DFT results

OsO$_2$ (osmium(IV) oxide) (P4$_2$/mnm, No. 136), +1% isotropic strain within the (001) plane by r2SCAN meta-GGA (remark: without LO-TO splitting) → maximum zone-center phonon frequency (no LO-TO splitting) 699 cm-1 [lab value: unstrained OsO2 (P42/mnm): highest zone-centre phonon = 725 cm⁻¹ (single crystal, 295 K, Raman)]
LuAuGe (P63mc), at 8 GPa by DFT (PBEsol) (remark: doubtful) → basal-plane ρ$_e$-ph at 300 K 45.43 micro-ohm cm, c-axis electron-phonon resistivity at 300 K 108.5 micro-ohm cm, electron-phonon mass enhancement parameter λ 0.167, mean free path of electrons at 300 K 19.67 nm [lab value: LuAuGe (P63mc) at ambient pressure: resistivity = 90 μΩ cm (polycrystal, 300 K)]
CdO (cadmium monoxide) (Fm$\bar{3}$m, No. 225) by DFT (PBEsol) → G$_{VRH}$ 49.12 GPa, E$_{VRH}$ 132.5 GPa, elastic constant C$_{11}$ 217.6 GPa, elastic constant C$_{12}$ 110.5 GPa, elastic constant C$_{44}$ 46.40 GPa, Voigt-Reuss-Hill Poisson ratio ν$_{VRH}$ 0.349
InB2N3 (P3m1) by GW (G0W0@PBE) → calculated energy band gap 1.3 eV
KO$_3$Br (R3m, No. 160) by DFT (PBEsol) → bulk elastic modulus 20 GPa [lab value: bulk modulus = 18.8 GPa (powder, high-pressure X-ray diffraction)]
HfSiS$_4$ (I4$_1$/amd, No. 141) by PBE0@PBE → calculated minimum vertical band gap 3.619 eV
zinc-blende aluminium arsenide (F$\bar{4}$3m, No. 216), +2% biaxial strain parallel to (111), zero out-of-plane strain by DFT (PBE) → electron effective mass 0.33 mₑ [lab value: unstrained AlAs (F-43m): electron mass = 0.71 m_e (density-of-states, X minimum)]
RbO (P6$_3$/mmc, No. 194) by PBE0@PBE → calculated energy band gap 4.8 eV
HgF$_2$ (mercury difluoride) (Fm$\bar{3}$m, No. 225) by PBE0@PBE → calculated minimum vertical band gap 3.751 eV
TiSiO$_4$ (titanium orthosilicate) (I$\bar{4}$m2, No. 119) by rigid-ion Morse (force field) → elastic constant C$_{44}$ 112.7 GPa, Voigt-Reuss-Hill Poisson ratio ν$_{VRH}$ 0.325, isotropic aggregate V$_P$ 9.496 km/s, v$_t$ (polycrystal) 4.839 km/s, Debye temperature from elastic constants 744.9 K
2H-SnS2 (P-3m1) by r2SCAN+D3(BJ) → hole effective mass m$_h$* harmonically averaged over directions 1.335 mₑ
GaYN$_2$ (P$\bar{4}$m2, No. 115) by DFT (PBEsol) → minimum optical phonon frequency ω$_{min}$ at the Γ point (imaginary modes negative) 162.2 cm-1, ε$_∞$ (isotropic average) 7.201, n$_∞$ (orientational average) 2.683